DFT results

According to DFT (r2SCAN), cubic BaTaO3 (Pm-3m, cubic) has a mean Bader charge (Ba) of 1.55 e, a mean Bader charge (Ta) of 2.59 e and a mean Bader charge (O) of -1.38 e.

At the r2SCAN+rVV10 level, monoclinic C5H9Br4FeN2 (P21, monoclinic) shows a largest spin moment within a sphere of 3.77 μB and a best other order less best altermagnet of -0.5 meV per magnetic atom.

At the DFT (r2SCAN) level, tetragonal SrLaY2Ru (P4/mmm, tetragonal) shows a quadrupole coupling size (Ru) of 19.0 MHz and a highest NQR line (Ru) of 5.69 MHz.

According to r2SCAN+rVV10, orthorhombic AgPd2F11 (Ibam, orthorhombic) (remark: elastically unstable) has a density of 4.15 g/cm³.

According to DFT (r2SCAN), hexagonal Zr2Ni3Ga (P63/mmc, hexagonal) has a quadrupole coupling size (Ni) of 2.84 MHz, a highest NQR line (Ni) of 1.56 MHz, a field gradient Vzz (Ga) of -0.77 ×10²¹ V/m², a field gradient's asymmetry (Ga) of 0.00, a quadrupole coupling size (Ga) of 3.20 MHz and a highest NQR line (Ga) of 1.60 MHz.

At the r2SCAN+U level, CsPuRuO6 (Imma) shows a site moments (Pu) of 2.20 μB.

At the DFT (r2SCAN) level, Rb2UO4 (I4/mmm) shows a bulk over shear modulus of 2.19, a longitudinal sound speed of 4.00 km/s, a transverse sound speed of 2.13 km/s, a mean sound speed of 2.38 km/s, a Debye temperature of 266 K and a minimum lattice thermal conductivity of 0.65 W/(m K).

At the DFT (r2SCAN) level, trigonal Tl2ReF6 (P-3m1, trigonal) shows an energy of formation of -2.25 eV/atom.

According to DFT (r2SCAN), monoclinic Mg4Cu2Ga3 (C2/m, monoclinic) has a reflectance (450 nm) of 70 %, a reflectance (550 nm) of 68 %, a reflectance (633 nm) of 65 % and a reflectance (650 nm) of 66 %.

According to DFT (r2SCAN), orthorhombic BaAg2AlS4 (I222, orthorhombic) has a field gradient Vzz (Ag) of -8.56 ×10²¹ V/m², a field gradient's asymmetry (Ag) of 0.98, a field gradient Vzz (Ba) of -3.20 ×10²¹ V/m², a field gradient's asymmetry (Ba) of 0.20, a quadrupole coupling size (Ba) of 18.3 MHz and a highest NQR line (Ba) of 9.19 MHz.

According to r2SCAN+rVV10, SrSnOSe (Pnma) has an elastic constant (C11) of 71.2 GPa, an elastic constant (C12) of 40.4 GPa, an elastic constant (C13) of 27.6 GPa, an elastic constant (C22) of 76.2 GPa, an elastic constant (C23) of 26.3 GPa and an elastic constant (C33) of 22.3 GPa.

At the r2SCAN+rVV10 level, monoclinic K2NpSbSe4 (P2/m, monoclinic) shows a band centre from the valence band top (filled shells, Sb 5s) of -8.94 eV, an electrons per atom (filled shells, Sb 5p) of 2.3, an electrons per atom (filled shells, Se 4p) of 4.8 and a band centre from the valence band top (filled shells, Se 4p) of -3.01 eV.

According to DFT (r2SCAN), hexagonal Ce2PdPtP2 (P-6m2, hexagonal) has a states at Fermi level with spin-orbit coupling of 0.60 per eV per atom.

According to DFT (r2SCAN), orthorhombic SrZr2N3 (Immm, orthorhombic) has a quadrupole coupling size (Zr) of 21.4 MHz and a highest NQR line (Zr) of 6.43 MHz.

According to DFT (r2SCAN), orthorhombic Ba2Au3Ge (Pmm2, orthorhombic) has an elastic constant (C11) of 48.2 GPa, an elastic constant (C12) of 37.3 GPa, an elastic constant (C13) of 42.6 GPa, an elastic constant (C22) of 107 GPa, an elastic constant (C23) of 42.3 GPa and an elastic constant (C33) of 93.5 GPa.

According to DFT (r2SCAN), LiHgPuO5 (C2/c) has a mean electron mass of 4.30 m_e.

At the DFT (r2SCAN) level, rhombohedral EuCu4As2 (R-3m, rhombohedral) shows a quadrupole coupling size (As) of 10.7 MHz and a highest NQR line (As) of 5.37 MHz.

At the DFT (r2SCAN) level, monoclinic Sr3Au3In8 (C2/m, monoclinic) shows a states at Fermi level with spin-orbit coupling of 0.33 per eV per atom.

At the r2SCAN+U level, K2FeAlB2P4O16(OH)2 (P1) shows a hole mass (at 4° from a) of 3.7 m_e and a hole mass (at 11° from the normal to the ab plane) of 16 m_e.

According to r2SCAN+U, K2NpPuBr8 (P-1) has an electrons per atom (filled shells, Pu 5f) of 5.3, a band centre from the valence band top (filled shells, Pu 5f) of -1.02 eV, an electrons per atom (filled shells, Br 4p) of 5.4 and a band centre from the valence band top (filled shells, Br 4p) of -2.25 eV.

According to DFT (r2SCAN), orthorhombic TiPdGe (Pnma, orthorhombic) has an energy of formation of -0.73 eV/atom.

According to r2SCAN+rVV10, monoclinic K2LiPuBr6 (P21/c, monoclinic) has a site moments (Pu) of 4.80 μB.

At the DFT (r2SCAN) level, hexagonal Y3Mg3IrPdCu (P-6, hexagonal) shows a resistivity times mean free path along worst axis of 30.8 ×10⁻¹⁶ Ω m².

At the hybrid DFT (HSE06) level, tetragonal FeTiSbO6 (P42nm, tetragonal) shows a calculated band gap of 3.15 eV.

At the r2SCAN+U level, monoclinic Sr2MnCmO6 (P21/c, monoclinic) shows an energy of formation of -2.80 eV/atom.

According to DFT (r2SCAN), MgZr3Ti2 (P4/mmm) has a quadrupole coupling size (Ti) of 2.57 MHz and a highest NQR line (Ti) of 0.550 MHz.

According to GW (G0W0@r2SCAN), demicheleite-(Cl) (bismuth sulfochloride) has a calculated band gap of 2.83 eV. Measurements on it find a band gap of 1.9 eV (powder).

At the DFT (r2SCAN) level, orthorhombic Cu2SnS3 (dicopper tin trisulfide) (Imm2, orthorhombic) shows an interband ε2 (0.5 eV) of 5.3, an interband ε2 (0.75 eV) of 5.9, an interband ε2 (1 eV) of 6.6, an interband ε2 (1.25 eV) of 6.4, an interband ε2 (1.5 eV) of 7.6 and an interband ε2 (2 eV) of 4.8.

According to DFT (r2SCAN), rhombohedral Pd2AuGe4 (R-3m, rhombohedral) has an energy of formation of -0.13 eV/atom.

According to DFT (r2SCAN), Cr4SnS8 (F-43m) has an electron density of states mass of 0.33 m_e, an effective density of conduction states at 300 K of 4.8e+18 per cm³, a distance to the next conduction band of its spin of 0.90 eV, a hole mass of 2.8 m_e, a hole density of states mass of 7.5 m_e and an effective density of valence states at 300 K of 5.2e+20 per cm³.

According to r2SCAN+rVV10, hexagonal WTe2 (tungsten ditelluride) (P-6m2, hexagonal) has a mean electron mass of 0.54 m_e.

According to r2SCAN with spin–orbit coupling, hexagonal ScCoAs (P-62m, hexagonal) has an orbital moments (spins along c, Co) of 0.045 μB and an orbital moments (spins along a, Co) of 0.048 μB.